Simulation summary

Crystal & Symmetry & System & Theory & Remark & Result & experimental value \\
\hline
HfTi2VO8 & Cmmm & +1.6% biaxial strain in the (010) plane, other dimensions held & PBE & doubtful: the average over energy may be far from the value at the Fermi level itself, and can even change the other way & DOS within ~0.4 eV of EF 0.269 states/eV per atom; spin polarization around the Fermi energy 95.14 % & - \\
rock-salt SSn & - & - & PBEsol & - & average volume per atom 23.6 Å³/atom & volume 24.39 Å³/atom (diffraction) \\
ordered NbW0.5Mo0.5 & P2/m, No. 10 & -3.6% biaxial strain in the (100) plane & PBE & - & DOS within ~0.2 eV of EF 0.576 states/eV per atom; mean Fermi speed 6.836 10⁵ m/s & - \\
AlSb & F-43m & +3% biaxial strain in the (001) plane & PET-MAD-S 1.6 (machine-learned potential) & - & average volume per atom 30.4 Å³/atom & unstrained AlSb (F-43m): volume 28.86 Å³/atom (diffraction) \\
MoO2 & P-3m1, No. 164 & - & r²SCAN+D3(BJ) & - & crystal density 6.147 g cm⁻³; average nearest-neighbor distance 2.036 Å; cell parameter a 2.903 Å; length of lattice vector c 4.736 Å; d_min(Mo–any atom) 2.036 Å & MoO2 (P21/c): density 6470 kg/m³ (298 K) \\
CHfNZr & P3m1, No. 156 & - & PET-MAD-S 1.6 (machine-learned potential) & - & Voigt–Reuss–Hill shear modulus 141.4 GPa; VRH Young's modulus 349.9 GPa; elastic tensor component C11 440.6 GPa; elastic tensor component C12 115.0 GPa; elastic tensor component C13 96.32 GPa; elastic tensor component C33 502.8 GPa & - \\
NaInW2O8 & P2 & - & PBE+U & - & harmonic mean of the directional hole effective masses 2.677 mₑ & - \\
BiSbTe3 & Cm & - & MACE-MPA-0 (machine-learned potential) & doubtful: it includes the strain energy of another functional's geometry & ΔE relative to the P2/m configuration -1.155 meV per atom & - \\
ordered Sn0.5Ge0.5S0.5Se0.5 & Pmc21, No. 26 & +2% biaxial strain in the (001) plane & rev-vdW-DF2 & - & distance from germanium to the furthest atom in its first coordination sphere 2.584 Å; εzz (z normal to the (001) plane) -1.109 % & - \\
Lu2Se3 & R-3c & on the lattice of Lu2S3 & PBEsol & - & harmonic mean of the directional hole effective masses 0.271 mₑ & - \\
C15 HfNi2 & - & - & PBEsol & - & average volume per atom 13.3 Å³/atom & volume 13.72 Å³/atom (diffraction) \\
As4Li4NiPd & C2/m, No. 12 & +1% biaxial strain in the (001) plane & PBEsol & - & DOS within ~0.2 eV of EF 0.199 states/eV per atom; strain energy 1.110 meV per atom; average in-plane stress (σxx + σyy)/2 (tensile > 0) 1.140 GPa & - \\